Simulation summary

| crystal | space group | system | theory | remark | result | experiment |
|---|---|---|---|---|---|---|
| RaBeSiS4 | I222 | - | r²SCAN | - | ρ_calc 3.71 g/cm³; energy relative to competing phases -5 meV atom⁻¹; crystal binding energy relative to isolated atoms 4.55 eV per atom | - |
| Li2CaB3 | Cmcm, #63 | - | r2SCAN, for the best-conducting or the mean polarisation | above a zero of ε1 at 5.46 eV that is too damped to count | ħω_p of the lowest plasmon (most conductive polarisation or polarisation average) 7.70 eV | - |
| GeS | R-3m, #166 | - | r2SCAN+rVV10 | - | volume per atom 21.2 A^3/atom | GeS (Pnma): volume = 20.48 Å³/atom (diffraction) |
| AlN | P4332, #212 | - | r²SCAN | - | ρ_calc 2.10 g/cm³; energy relative to competing phases 738 meV atom⁻¹; crystal binding energy relative to isolated atoms 5.08 eV per atom | AlN (P63mc): cohesive energy = 267 kcal/mol (four-coordinate structure); AlN (hexagonal, P63mc): density = 3.25 g/cm³ (293 K) |
| Cs8Ag3 | P-3m1, #164 | (10-12) surface plane | r²SCAN | - | surface energy γ 0.12 J m⁻² | - |
| LiVS2 | C2/m, #12 | - | r2SCAN+rVV10 | - | ΔH_f -1.39 eV per atom | - |
| Cu3HfTa3O11 | R-3c, #167 | - | r2SCAN+U | - | volume per atom 11.9 A^3/atom | - |
| Ga2TeSe2 | Pmmn, #59 | - | HSE06+D3 | - | theoretical minimum direct band gap 0.74 eV; theoretical energy gap including spin-orbit interaction 0.53 eV; ρ_calc 5.41 g/cm³; energy relative to competing phases 61 meV atom⁻¹ | - |
| BeGeN2 | P-42c, #112 | - | evGW0 from r2SCAN | - | smallest direct gap from eigenvalue self-consistent GW0 5.18 eV | BeGeN2 (Pmc21): band gap = 4.9 eV (powder, diffuse reflectance) |
| ZnGa2GeN4 | Pmn21, #31 | temperature: 300 | Boltzmann equation in the hybrid HSE06 | - | average lattice thermal conductivity at 300 K from the Boltzmann transport equation (HSE06) 92.12 W/m·K; smallest principal value of the HSE06 BTE lattice thermal conductivity tensor at 300 K 89.11 W/m·K; max/min LTC anisotropy at 300 K (DFT-HSE06 + BTE) 1.08; average phonon linewidth-to-frequency ratio at 300 K from the Boltzmann transport equation with HSE06 0.45 %; κ_C/(κ_P + κ_C) at 300 K (phonon BTE, HSE06) 0.25 % | - |
| Pt4HgZn3 | Pmmm | - | r²SCAN | - | ρ_calc 16.17 g/cm³; energy relative to competing phases 47 meV atom⁻¹; crystal binding energy relative to isolated atoms 3.89 eV per atom; density of states at the Fermi level 0.24 per eV per atom | - |
| FeCoB | Fmmm, #69 | (301) surface plane | r²SCAN | - | work function Φ 4.81 eV | - |
| MnFeSi2 | P21, #4 | - | r2SCAN+DMFT at 600 K with a fixed double counting | - | DMFT-calculated visible light transmission (VLT) through a 10 nm metal layer 30 %; PM-phase bandgap E_g in the DMFT calculation of optical spectra 0.0 eV; DMFT optical spectral weight below 0.5 eV relative to band theory 94 %; absorption coefficient at a wavelength of 5000 nm from dynamical mean-field theory 16.3 per μm; DMFT reflectance at 5000 nm 74 %; solar absorptance α_s of a planar surface (DMFT) 54 % | - |
| BaCu2O4 | Cmmm, #65 | temperature: 300 | HSE | - | κ_L along the highest-κ_L direction (BTE, HSE06, 300 K) 31.12 W/m·K; direction-averaged LTC in the isotopically pure limit at 300 K (phonon BTE at the HSE06 level) 13.54 W/m·K; Γ_4ph/Γ_total of heat-carrying modes (300 K, BTE, HSE06) 9.9 %; Λ at κ_cum/κ_L = 0.5 (HSE06 phonon BTE, 300 K) 14.8 nm; aa component of the lattice thermal conductivity tensor at 300 K (phonon Boltzmann equation, DFT-HSE06) 31.12 W/m·K; lattice thermal conductivity along the b axis at 300 K from the Boltzmann transport equation with HSE06 3.81 W/m·K | - |
| BaAg3AuCd | P-6m2 | (21-31) surface | r²SCAN | - | surface energy γ 0.71 J m⁻² | - |
| Sc2Hf3GaSb3 | P63/mcm, #193 | - | r2SCAN+rVV10 | - | ρ_calc 9.56 g/cm³; energy relative to competing phases 103 meV atom⁻¹; crystal binding energy relative to isolated atoms 5.19 eV per atom; density of states at the Fermi level 0.35 per eV per atom | - |